DFT results

rhombohedral Hg2PCl (R3m, no. 160), at the lattice parameters of Hg2AsCl | PBE | mean nearest-neighbour (NN) spacing 2.613 Å | average distance from the P site to its 4 nearest neighbors 2.584 Å
trigonal Ga3PAs2 (P3m1, no. 156) | GFN1-xTB (tight binding) | atomic volume 23 Å³ per atom
orthorhombic Ru3Co (Imm2, no. 44) | PBEsol | density of electronic states g(E) within roughly 0.2 eV on either side of the Fermi level 1.065 states/eV per atom | average electron speed at the Fermi level 3.859 10⁵ m/s | spin polarization near EF 5.41 % | maximum local spin moment 0.505 μ_B
rock-salt ThN (Fm-3m) | MACE-MPA-0 (machine-learned potential) | isotropic shear modulus μ (Hill approximation) 82.08 GPa | Hill-averaged Young's modulus 212.1 GPa | elastic modulus C11 292.2 GPa | elastic modulus C12 109.1 GPa | elastic modulus C44 76.30 GPa | Hill-averaged Poisson ratio 0.292
MgSiO3 (C2/m) | PBEsol | average distance from the Si site to its 6 nearest neighbors 1.827 Å
trigonal YbMg2Bi2 (P-3m1, no. 164), biaxially strained by +1.2% in the (0001) plane | PBE | atomic volume 31 Å³ per atom [experiment: unstrained YbMg2Bi2 (P-3m1): volume 29.57 Å³/atom (173 K, diffraction)]
Zr2WMo3N6 (P3m1) | PET-OMat-S (machine-learned potential) | elastic modulus C44 238.1 GPa | Hill-averaged Poisson ratio 0.231 | polycrystalline longitudinal sound velocity 7.624 km/s | polycrystalline transverse sound velocity 4.510 km/s | θD^el 673.0 K
AlGaN2 (P3m1), -3% biaxial strain in the (11-20) plane | r²SCAN | atomic volume 10 Å³ per atom